{"compound": "tetragonal AuI4K5", "space_group": "I4/mmm", "method": "r2SCAN+rVV10", "density [g/cm³]": 3.58, "energy above competing phases [meV/atom]": 34, "cohesive energy [eV/atom]": 2.80}
{"compound": "orthorhombic InS3Sc", "space_group": "Cmc2_1", "method": "r²SCAN", "calculated band gap [eV]": 2.11}
{"compound": "VSbO5", "space_group": "C2/c", "method": "Boltzmann equation in r2SCAN+U", "share of the lattice thermal conductivity that is tunnelling between modes at 300 K by the Boltzmann equation in r2SCAN+U [%]": 9.05, "ratio of the best direction's lattice thermal conductivity to the worst's at 300 K by the Boltzmann equation in r2SCAN+U": 1.72, "lattice thermal conductivity in its worst direction at 300 K by the Boltzmann equation in r2SCAN+U [W/(m K)]": 3.34, "mean width of the phonons, as a share of their frequency, at 300 K by the Boltzmann equation in r2SCAN+U [%]": 2.48, "mean lattice thermal conductivity at 300 K by the Boltzmann equation in r2SCAN+U [W/(m K)]": 4.36, "mean lattice thermal conductivity in r2SCAN+U at 300 K in grains of 20 nm [W/(m K)]": 2.79}
{"compound": "monoclinic C3Mo2Ta2", "space_group": "C2/m", "method": "the bands' velocities (r2SCAN, with PBEsol's spin-orbit correction)", "plasma energy in r2SCAN, with any correction for spin-orbit coupling [eV]": 3.93}
{"compound": "Ca4Ru6O19", "space_group": "I23", "method": "Meep, on r2SCAN with the gap of HSE06", "wire-grid extinction ratio at 248 nm [dB]": 15.7, "wire-grid transmittance at 248 nm [%]": 51}
{"compound": "orthorhombic As3Ga5Se3", "space_group": "Pmm2", "method": "HSE", "least vertical distance from the electrons' band to the next, near its edge, in HSE06, up to 5 eV [eV]": 0.64}
{"compound": "orthorhombic As2Ca2Cd", "space_group": "Cmc2_1", "measured": "band gap 1.0 eV (UV/vis absorption)", "method": "evGW0", "calculated band gap [eV]": 1.88}
{"compound": "rhombohedral GaInO6Zn3", "space_group": "R3m", "method": "Boltzmann equation in the hybrid HSE06", "share of the lattice thermal conductivity that is tunnelling between modes at 300 K by the Boltzmann equation in HSE06 [%]": 1.02, "ratio of the lattice thermal conductivity in HSE06 at 300 K in the best direction to that in the worst": 1.82, "lattice thermal conductivity in HSE06 at 300 K in the worst direction [W/(m K)]": 15.83, "mean width of the phonons, as a share of their frequency, in HSE06 at 300 K [%]": 1.3, "mean lattice thermal conductivity at 300 K by the Boltzmann equation in HSE06 [W/(m K)]": 24.46}
{"compound": "orthorhombic NiSi2Sm3", "space_group": "Pnma", "system": "(101) facet, treated as non-magnetic", "method": "GGA-PBEsol", "surface energy [J/m2]": 1.01}
{"compound": "CrVO4-type O4PV", "space_group": "Cmcm", "method": "Boltzmann equation in r2SCAN+U", "remark": "without scattering by spins", "ratio of the best direction's lattice thermal conductivity to the worst's at 600 K by the Boltzmann equation in r2SCAN+U": 1.39, "lattice thermal conductivity in its worst direction at 600 K by the Boltzmann equation in r2SCAN+U [W/(m K)]": 8.54, "mean lattice thermal conductivity in r2SCAN+U at 600 K [W/(m K)]": 9.84}
{"compound": "tetragonal AgGaMg2Te4", "space_group": "I-4", "method": "DD-RSH-CAM with spin-orbit coupling", "calculated band gap [eV]": 2.14}
{"compound": "tetragonal Ga2GeMgN4", "space_group": "I-42m", "method": "DD-r2SCANH with spin-orbit coupling", "excess of the least direct gap over the band gap by DD-r2SCANH [eV]": 0.00}
{"compound": "cubic CdNSc3", "space_group": "Pm-3m", "method": "r²SCAN", "calculated band gap [eV]": 0.00}
{"compound": "tetragonal GaNd5Te4", "space_group": "I4/m", "method": "r2SCAN+rVV10, with independent particles", "film's extinction coefficient k at 365 nm": 1.23, "film's refractive index n at 365 nm": 2.69}
{"compound": "tetragonal Al2MgTe4", "space_group": "I-4", "method": "at 0 K, r2SCAN", "largest clamped Pockels coefficient r [pm/V]": 3.50, "clamped n³r in the best direction [pm/V]": 54.6, "largest clamped n³r over the permittivity along the field [pm/V]": 6.47}
{"compound": "YRu2SiC", "space_group": "Cmcm", "method": "r2SCAN, intrinsic part, bands filled at 300 K", "spin Hall conductivity in r2SCAN with the spin along its own flow [ħ/e S/cm]": 43, "spin Hall conductivity in r2SCAN [ħ/e S/cm]": 134}
{"compound": "monoclinic Ba3MnO9Sb2", "space_group": "C2/c", "method": "r2SCAN+U", "density [g/cm³]": 6.41, "energy above competing phases [meV/atom]": -29}
{"compound": "trigonal As2Se", "space_group": "P-3m1", "method": "r2SCAN+D4", "shear modulus [GPa]": 23, "Young's modulus [GPa]": 58}
{"compound": "hexagonal Ba3CrS5", "space_group": "P6_3/mcm", "method": "r²SCAN", "energy of formation [eV/atom]": -1.86}
{"compound": "tetragonal Ge2Mn", "space_group": "I4/mcm", "system": "(312) facet", "method": "r²SCAN", "work function [eV]": 4.17}
{"compound": "RbPrTe4", "space_group": "P4/nbm", "method": "r²SCAN", "shear modulus [GPa]": 16, "Young's modulus [GPa]": 40}
{"compound": "D022-TiGa3", "space_group": "I4/mmm", "method": "linear response in r2SCAN", "electron-phonon coupling λ in r2SCAN, with any correction for spin-orbit coupling": 0.23}
{"compound": "Y2Rh3Sn5", "space_group": "Cmc21", "method": "phonons alone in PBEsol, at 300 K", "mean free path of electrons at 300 K [nm]": 5.7}
{"compound": "tetragonal Se4TeZn5", "space_group": "I-4", "system": "temperature: 300", "method": "Boltzmann equation in r2SCAN+rVV10", "mean lattice thermal conductivity at 300 K by the Boltzmann equation in r2SCAN [W/(m K)]": 13.20, "lattice thermal conductivity in its worst direction at 300 K by the Boltzmann equation in r2SCAN [W/(m K)]": 13.04, "ratio of the best direction's lattice thermal conductivity to the worst's at 300 K by the Boltzmann equation in r2SCAN": 1.02, "mean width of the phonons, as a share of their frequency, in r2SCAN with dispersion forces at 300 K [%]": 1.0, "share of the lattice thermal conductivity that is tunnelling between modes at 300 K by the Boltzmann equation in r2SCAN [%]": 1.39}